DFT results

When the (101̄2) face of hexagonal MnIr₃ (P6₃/mmc) is calculated with DFT-r2SCAN, the workfunction is 4.90 eV.

When tetragonal TmMg₇ (I4/mmm) is calculated with DFT-r2SCAN, the theoretical density is 2.98 g/cm3 and the Fermi-level density of states is 0.47 per eV per atom.

When monoclinic Zn₃Mo₂O₉ (P2₁/m) is calculated with DFT-r2SCAN, the static relative permittivity is 8.8.

When tetragonal CuCrTeO₆ (P4₂nm) is calculated with r2SCAN+U, the formation energy from the elements is -1.35 eV/atom.

We ran a learned potential, harmonic, on a structure that the potential relaxed and DFT didn't on Cu3Au-type ScPt₃ and found that its wavenumber of the lowest-lying q = 0 optical phonon computed with an ML potential (negative for an unstable mode) is 129 1/cm, its maximum phonon frequency at Γ from a machine-learned interatomic potential (no NAC) is 245 1/cm, its minimum phonon frequency over cell-doubling q-points with a machine-learned interatomic potential (negative values denote imaginary frequencies) is 93 1/cm, its imaginary soft-mode frequency from an ML potential (most negative value, 0 if none) is 0 1/cm, its maximum phonon frequency (machine-learning potential) is 276 1/cm and its average vibrational frequency calculated with a machine-learned force field is 155 1/cm.

We ran DFT-r2SCAN on a neutral nitrogen vacancy in orthorhombic LiTi₂N₃ (Immm) and found that its change in total supercell magnetisation on introducing a vacancy is 0.00 μB.

We ran DFT-r2SCAN on the (0001) surface of KZnSb (P63/mmc) (remark: may be polar) and found that its specific surface energy is 0.68 J/m^2.

We ran DFT-r2SCAN on monoclinic Lu₂Mo₄O₁₅ (P2₁/c) and found that its formation energy from the elements is -2.58 eV/atom.

We ran DFT-r2SCAN on cubic CdZn₃Se₄ (P4̄3m) and found that its theoretical density is 5.37 g/cm3, its E_hull (compound itself excluded from the hull) is 14 meV/atom and its cohesive energy E_c is 2.76 eV/atom.

We ran DFT-HSE06 on rhombohedral Sr₄FeO₆ (R3̄c) and found that its calculated smallest direct band-gap energy E_g,dir is 2.84 eV.

When the (210) surface of Ti4VSi3 (I4/mcm) is calculated with DFT-r2SCAN, the specific surface energy is 2.47 J/m^2.

When orthorhombic NiRu₅Al₆ (Immm) is calculated with DFT-r2SCAN, the total magnetic moment per atom is 0.00 Bohr magnetons per atom.

We ran DFT-r2SCAN on orthorhombic CaCuPb₃ (Cmmm) and found that its mean atomic volume is 28.2 Å^3/atom.

We ran G₀W₀@r2SCAN on InRhO₃ perovskite and found that its calculated E_g,dir − E_g (G0W0, no excitonic effects) is 0.00 eV.

When trigonal Tm₂O₂S (P3̄m1) is calculated with DFT-HSE06, the theoretical density is 8.61 g/cm3 and the E_hull (compound itself excluded from the hull) is -96 meV/atom. As measured, it has a density of 8.59 g/cm³ (X-ray).

When tetragonal HfZrTi₂As₂ (I4mm) is calculated with DFT-r2SCAN, the theoretical density is 8.16 g/cm3, the E_hull (compound itself excluded from the hull) is 4 meV/atom, the cohesive energy E_c is 5.57 eV/atom and the Fermi-level density of states is 0.45 per eV per atom.

When tetragonal RuAl₃ (P4₂/mnm) is calculated with r2SCAN+rVV10, the formation energy from the elements is -0.49 eV/atom.

When tetragonal Ga₂GeSe (I4̄2d) is calculated with DD-r2SCANH with spin-orbit coupling, the calculated E_gap is 1.11 eV.

We ran DFT-r2SCAN on the (1 0 2) face of tetragonal TiFePt₂ (I4/mmm) and found that its workfunction is 4.10 eV.

We ran DFT-r2SCAN on the (1 0 1̄) face of double perovskite Ca₂ZnWO₆ and found that its specific surface energy is 1.06 J/m^2.

When InGa3N4 (Cm) is calculated with DFT-HSE06, the calculated smallest direct band-gap energy E_g,dir is 2.21 eV, the calculated band gap with SOC is 2.21 eV, the theoretical density is 6.39 g/cm3 and the E_hull (compound itself excluded from the hull) is 72 meV/atom. Experiment gives In0.25Ga0.75N (alloy, wurtzite, P63mc) a band gap of 2.71 eV (film, spectroscopic ellipsometry).

When NaZn2InTe4 (I-42m) is calculated with HSE06+D3, the calculated E_gap is 2.07 eV.

When HoY3Fe4Ge8O28 (P1) is calculated with r2SCAN+U (remark: 4f moments left out), the maximum local magnetic moment is 4.01 μB, the J_s is 0.00 T and the energy of the lowest non-ferromagnetic order relative to the ferromagnetic state is -18 meV per magnetic atom.

When a neutral niobium vacancy in orthorhombic NbCoGe (Pnma) is calculated with DFT-r2SCAN, the change in total supercell magnetisation on introducing a vacancy is 0.54 μB.

We ran r2SCAN, averaged at 300 K, over all directions on orthorhombic Au₂SnO₃ (P2₁2₁2₁) and found that its avg. m_h* is 1.43 m_e.

When rhombohedral Ni₆ZnGa₈ (R3̄) is calculated with DFT-r2SCAN (remark: +1.26 eV on another face), the ΔE(H*) − ΔE(CO*) computed with r2SCAN is 1.05 eV.

We ran r2SCAN+rVV10 on the (1 1 1) face of orthorhombic LaSnBi (Cmcm) and found that its specific surface energy is 0.93 J/m^2.

We ran DFT-r2SCAN on Sr2SnSe4 (Ama2) and found that its mean atomic volume is 30.9 Å^3/atom.

When triclinic Bi₇TaSi₈O₂₈ (P1) is calculated with DFT-HSE06, the calculated smallest direct band-gap energy E_g,dir is 2.45 eV.

We ran r2SCAN+rVV10 on trigonal BaZrTeO₆ (P312) and found that its total magnetic moment per atom is 0.00 Bohr magnetons per atom.

We ran DFT-r2SCAN on orthorhombic YFe₂Ga (Pmma) and found that its modulus of elasticity in shear is 55 GPa and its E is 136 GPa.

When triclinic K₂₄Ag₇TiF₄₈ (P1̄) is calculated with DFT-r2SCAN, the mean atomic volume is 16.6 Å^3/atom.